[RPBE] alpha-titanium (No. 194): average volume per atom = 17.9 Å³ per atom; vs observed: volume 17.64 Å³/atom (diffraction)
[revPBE] hcp Hf (P63/mmc): average volume per atom = 23.0 Å³ per atom; vs observed: volume 22.38 Å³/atom (diffraction)
[MACE-MPA-0 (a learned potential that was trained on PBE), at its own relaxed structure and not DFT's] CuAl2O4 (Fd-3m): average volume per atom = 9.7 Å³ per atom; vs observed: volume 9.40 Å³/atom (diffraction)
[vdW-DF3-opt2] c-boron nitride: average volume per atom = 5.9 Å³ per atom; vs observed: volume 5.91 Å³/atom (diffraction)
[r2SCANh] AlB2-type manganese diboride (No. 191): average volume per atom = 8.2 Å³ per atom; vs observed: volume 7.93 Å³/atom (diffraction)
[LAK] monoclinic Berthollet's salt (No. 11): average volume per atom = 16.3 Å³ per atom; vs observed: volume 17.05 Å³/atom (diffraction)
[PBE0] manganese selenophosphate (No. 148): average volume per atom = 26.8 Å³ per atom
[r2SCANh] aluminium bromide (No. 14): average volume per atom = 35.5 Å³ per atom; vs observed: volume 34.16 Å³/atom (293 K, diffraction)
[PBE0] Rb3Ti3O(PO4)3(P2O7) (No. 29): average volume per atom = 13.9 Å³ per atom
[r2SCAN] zhangpeishanite (barium fluoride chloride): average volume per atom = 23.4 Å³ per atom; vs observed: volume 23.56 Å³/atom (diffraction)
[vdW-DF2] La3Ni (No. 62): average volume per atom = 33.6 Å³ per atom
[LAK] seligmannite (PbCuAsS3): average volume per atom = 25.0 Å³ per atom; vs observed: volume 22.49 Å³/atom (diffraction)
[B3LYP] ferrous iodide (No. 164) (remark: it relaxed far from the starting structure): average volume per atom = 49.9 Å³ per atom
[rVV10] K2PdSe10 (Pbam): average volume per atom = 29.7 Å³ per atom
[r2SCAN0] alpha-gadolinium metal: average volume per atom = 35.3 Å³ per atom; vs observed: volume 33.10 Å³/atom (diffraction)
[PBE+D3] hübnerite (manganese(II) tungstate) (remark: D3 may have made this false): average volume per atom = 11.3 Å³ per atom; vs observed: volume 11.58 Å³/atom (diffraction)
[MACE-MPA-0 (a learned potential that was trained on PBE), at its own relaxed structure and not DFT's] MoSi2-type Hf2Cu (No. 139): average volume per atom = 18.8 Å³ per atom; vs observed: volume 18.64 Å³/atom (diffraction)
[revPBE] sulvanite Cu3VS4 (No. 215): average volume per atom = 20.8 Å³ per atom; vs observed: volume 19.59 Å³/atom (diffraction)
[revPBE] laurite (ruthenium disulphide): average volume per atom = 15.2 Å³ per atom; vs observed: volume 14.72 Å³/atom (diffraction)
[RPBE] Sm2Mn3Sb4S12 (C2/m): average volume per atom = 23.5 Å³ per atom; vs observed: volume 22.05 Å³/atom (293 K, diffraction)
[r2SCAN] tetragonal moly disilicide: average volume per atom = 13.4 Å³ per atom; vs observed: volume 13.42 Å³/atom (diffraction)
[optB88-vdW] alpha-PbAlO(BO3): average volume per atom = 11.7 Å³ per atom; vs observed: volume 11.33 Å³/atom (diffraction)
[vdW-DF2] Fe2VSn (No. 225): average volume per atom = 14.6 Å³ per atom; vs observed: volume 13.23 Å³/atom (diffraction)
[PBE] Na3WO4Cl (No. 129): average volume per atom = 17.4 Å³ per atom; vs observed: volume 16.83 Å³/atom (293 K, diffraction)